Computed values

Sr2FeMoO6 (space group I4/m) by HSE06 hybrid DFT => density of states N(E) averaged over approximately E_F ± 0.4 eV 0.151 states/eV per atom, spin polarisation near the Fermi level -99.99 %, largest atomic spin magnetic moment 4.032 μ_B
TiZnGa (space group P-6m2), (11-20) surface, 8.4 Å film by HSE06 hybrid DFT => computed E_g 0.00 eV
Ag2CdSiS4 (space group Pmn21) by HSE06 hybrid DFT => computed largest energy gap near the Fermi level 2.207 eV, computed HOMO-LUMO gap 2.207 eV; vs measured: band gap = 2.56 eV (powder, diffuse reflectance)
MgBi2 (space group C2/m), neutral Bi vacancy (12-fold site), 36-atom cell by rev-vdW-DF2 (remark: doubtful: the cells may differ in a second way, such as a distortion that only some of them made, so their differences needn't come from the stated change) => density of states N(E) averaged over approximately E_F ± 0.4 eV 0.414 states/eV per atom